When 1T-TiSe₂ (No. 164) is calculated with LDA (VWN), the density of electronic states g(E) within roughly 0.2 eV on either side of the Fermi level is 0.330 states/eV per atom and the ⟨vF⟩ is 4.247 10⁵ m/s.
We ran DFT (LDA) on rhombohedral LaCr₂BO₆ (No. 155) and found that its maximum local spin moment is 2.698 μB.
When monoclinic Ti₂InCN₂ (No. 8) (-1% uniaxial deformation along [100]) is calculated with DFT-PBE, the energy difference ΔE with respect to the unstrained lattice is 0.547 meV atom⁻¹ and the applied uniaxial stress (σ > 0 for tension) is -1.362 GPa.
In the lab, unstrained Na2SO4 (Fddd) shows a volume of 12.67 Å³/atom (diffraction). When thenardite (Na₂SO₄) (+3% uniaxial deformation along [100]) is calculated with PET-MAD-S 1.6 (machine-learned potential), the V/N is 12.6 Å^3/atom.
In the lab, Yb2Ti2O7 (Fd-3m) shows a volume of 11.68 Å³/atom (diffraction). When pyrochlore Yb₂Ti₂O₇ is calculated with DFT-PBEsol (remark: doubtful), the V/N is 11.2 Å^3/atom.
Experimentally, SrCoO3 (Pm-3m) has a volume of 11.23 Å³/atom (diffraction). We ran PET-OMat-S (machine-learned potential) on cubic perovskite SrCoO₃ (No. 221) and found that its V/N is 11.5 Å^3/atom.
When cubic ordered Sn₀.₁₂₅Si₀.₈₇₅ (No. 215) (+1.5% uniaxial deformation along [110]) is calculated with HSE06@PBE, the calculated band gap Eg is 0.65 eV.
When GaAl3O6 (R3) is calculated with PBE+D3, the average electron effective mass is 0.37 mₑ.